Simulation summary

WC gives SrAlO$_3$ (Pm$\bar{3}$m) (+4.5% shear strain between [110] and [001]) (remark: without LO-TO splitting) a top zone-centre optical mode of 673 cm^-1.
HSE predicts that Hf$_3$ZrCN$_3$ (Pm$\bar{3}$m) (remark: without LO-TO splitting) has a top zone-centre optical mode of 583 cm^-1.
PET-OMAD-S (machine-learned potential) gives In$_2$GaAlSb$_4$ (P3m1) (remark: without LO-TO splitting) a top zone-centre optical mode of 302 cm^-1.
GGA-PBEsol gives LaYO$_3$ (lanthanum yttrium oxide) (P$\bar{3}$m1) (at 5 GPa) (remark: without LO-TO splitting) a top zone-centre optical mode of 561 cm^-1.
GGA-PBEsol predicts that Hf$_2$MoIn (P4/mmm) (at 2 GPa) (remark: without LO-TO splitting) has a top zone-centre optical mode of 199 cm^-1.
MACE-MPA-0 (machine-learned potential) gives Ga$_2$AlB$_2$P$_5$ (Cm) (on the lattice of Ga2AlB2As5) (remark: without LO-TO splitting) a top zone-centre optical mode of 485 cm^-1.
HSE gives HfRuRhGa (F-43m) (+4.5% biaxial strain in the (001) plane, other dimensions held) (remark: without LO-TO splitting) a top zone-centre optical mode of 203 cm^-1.
r²SCAN+D3(BJ)-ATM predicts that double perovskite K$_2$LiAlH$_6$ (at 4.5 GPa) (remark: without LO-TO splitting) has a top zone-centre optical mode of 1636 cm^-1.
CAM-B3LYP+SOC gives HfThF8 (I-4m2) (remark: without LO-TO splitting) a top zone-centre optical mode of 567 cm^-1.
r²SCAN gives delta-Al3Ni2 (P-3m1) (remark: without LO-TO splitting) a top zone-centre optical mode of 389 cm^-1.
MACE-MPA-0 (machine-learned potential) gives W$_3$Mo$_3$Al$_2$ (Pmm2) (remark: without LO-TO splitting) a top zone-centre optical mode of 335 cm^-1.
SevenNet-0 (machine-learned potential) gives AgLaZnIn2 (I4mm) (remark: without LO-TO splitting) a top zone-centre optical mode of 184 cm^-1.
GFN1-xTB (tight binding) gives WMo$_3$Se$_8$ (P$\bar{6}$m2) (remark: doubtful: it relaxed to a cell whose proportions differ from the given one's by over 8%; without LO-TO splitting) a top zone-centre optical mode of 302 cm^-1.
GGA-PBEsol gives Ga$_2$Al$_5$As$_2$Sb$_5$ (R3m) (+2.4% uniaxial strain along [0001]) (remark: without LO-TO splitting) a top zone-centre optical mode of 345 cm^-1.
r²SCAN gives TaMo$_6$ (R$\bar{3}$m) (+2% biaxial strain in the (0001) plane) (remark: without LO-TO splitting) a top zone-centre optical mode of 240 cm^-1.
HSE predicts that ThTlInF6 (P-6) (+1.5% biaxial strain in the (0001) plane) (remark: without LO-TO splitting) has a top zone-centre optical mode of 437 cm^-1.
GGA-PBEsol predicts that ZnIn$_2$GeN$_4$ (I$\bar{4}$2m) (remark: without LO-TO splitting) has a top zone-centre optical mode of 678 cm^-1.
PET-OMat-S+D3(BJ) (machine-learned potential) gives Ba$_3$Sc$_2$WO$_9$ (P$\bar{3}$m1) (remark: without LO-TO splitting) a top zone-centre optical mode of 812 cm^-1.
r²SCAN gives RuRh$_2$Pt (I$\bar{4}$m2) (+1.5% uniaxial strain along [001], other dimensions held) (remark: without LO-TO splitting) a top zone-centre optical mode of 203 cm^-1.
GGA-PBEsol gives Ag$_2$GaBO$_4$ (I$\bar{4}$) (+1.5% biaxial strain in the (001) plane) (remark: without LO-TO splitting) a top zone-centre optical mode of 851 cm^-1.
rev-vdW-DF2 predicts that Ca$_6$HfSe$_2$S$_6$ (Fm$\bar{3}$m) (remark: without LO-TO splitting) has a top zone-centre optical mode of 301 cm^-1.
r²SCAN gives PtSi (platinum silicide) (P4/nmm) (remark: without LO-TO splitting) a top zone-centre optical mode of 392 cm^-1.
DFT-LDA predicts that InNiSb (F$\bar{4}$3m) (remark: without LO-TO splitting) has a top zone-centre optical mode of 163 cm^-1.
HSE predicts that HfZr$_2$Zn$_3$ (P4/mmm) (remark: without LO-TO splitting) has a top zone-centre optical mode of 198 cm^-1.
r²SCAN predicts that Au$_2$HgSiS$_3$Se (Cm) (remark: without LO-TO splitting) has a top zone-centre optical mode of 503 cm^-1.
GGA-PBEsol gives KTaAs$_2$ (I$\bar{4}$2d) (+1.6% biaxial strain in the (001) plane) (remark: without LO-TO splitting) a top zone-centre optical mode of 295 cm^-1.
GGA-PBEsol predicts that Cd$_2$Hg$_3$S$_3$Se$_2$ (Imm2) (-2.4% biaxial strain in the (001) plane) (remark: without LO-TO splitting) has a top zone-centre optical mode of 275 cm^-1.
In the lab, CaO (Fm-3m) shows a highest zone-centre phonon of 311 cm⁻¹. PET-OMAD-S (machine-learned potential) predicts that CaO (calcium oxide) (P6$_3$/mmc) (remark: without LO-TO splitting) has a top zone-centre optical mode of 378 cm^-1.
r²SCAN gives NbMo5 (Cmmm) (remark: without LO-TO splitting) a top zone-centre optical mode of 270 cm^-1.
GGA-PBEsol gives InAl$_2$NAs$_2$ (Imm2) (-1.5% biaxial strain in the (100) plane) (remark: without LO-TO splitting) a top zone-centre optical mode of 732 cm^-1.
HSE predicts that ZrZn$_5$ (Cmmm) (remark: without LO-TO splitting) has a top zone-centre optical mode of 225 cm^-1.
PET-MAD-S 1.6+D3(BJ) (machine-learned potential) predicts that Al$_3$B$_2$As$_5$ (Imm2) (+1.5% biaxial strain in the (100) plane) (remark: without LO-TO splitting) has a top zone-centre optical mode of 587 cm^-1.